Computed values

1. trigonal Te: PBE+D3(BJ) wavenumber of the lowest-lying optical phonon at the Brillouin zone centre (negative if imaginary) 81.00 1/cm
2. GeO, 2D sheet: HSE06@PBE ionization energy 6.34 eV
3. Ta2O5 (space group Pbam), +2.4% shear strain between [100] and [010]: GGA-PBEsol average nearest-neighbour interatomic distance 1.864 Å, shortest bond length from O to its first coordination sphere 1.818 Å, maximum first-shell O–neighbour separation r<sub>max</sub> 2.046 Å
4. In2AlP2As (space group P3m1), +1.5% biaxial strain in the (0001) plane: GW (G0W0 from PBE) theoretical min. direct gap 1.137 eV
5. zinc-blende NiO: GGA-PBEsol near-Fermi-level density of states (DOS, window half-width ≈ 0.2 eV) 0.944 states/eV per atom, average Fermi velocity 2.678 10⁵ m/s, spin polarization P close to the Fermi level -39.97 %, largest on-site spin moment 1.341 μ_B; vs expt.: NiO (rocksalt (cubic), antiferromagnetic, Fm-3m): ordered moment = 1.77 μB (for Ni)
6. TaNb<sub>6</sub>N<sub>7</sub> (space group P-6m2), (0001)-plane biaxial strain: +2.4%, cell clamped out of plane: GGA-PBE strain energy per atom 28.27 meV/atom, half-trace of the in-plane stress tensor (compression negative) 16.69 GPa
7. WTaS3Te, sheet: GGA-PBEsol near-Fermi-level density of states (DOS, window half-width ≈ 0.2 eV) 0.491 states/eV per atom
8. Ag (space group R-3m), -3% [1-100] uniaxial strain: PET-OMAD-S (machine-learned potential) strain energy per atom 6.166 meV/atom, σ (uniaxial, tension positive) -3.607 GPa
9. Y3Pt4 (space group R-3): PET-OMat-S (machine-learned potential) enthalpy of formation -1.21 eV atom⁻¹
10. Ba<sub>2</sub>Bi (space group I4/mmm), (001)-plane biaxial strain: +2%, cell clamped out of plane: GGA-PBE near-Fermi-level density of states (DOS, window half-width ≈ 0.2 eV) 0.581 states/eV per atom, strain energy per atom 4.589 meV/atom, half-trace of the in-plane stress tensor (compression negative) 0.809 GPa
11. TaNbC<sub>2</sub> (space group P-6m2), -0.75% (0001) biaxial strain: GGA-PBE cell volume per atom 11.5 Å3/atom
12. cubic NbN: optB88-vdW average Fermi velocity 8.405 10⁵ m/s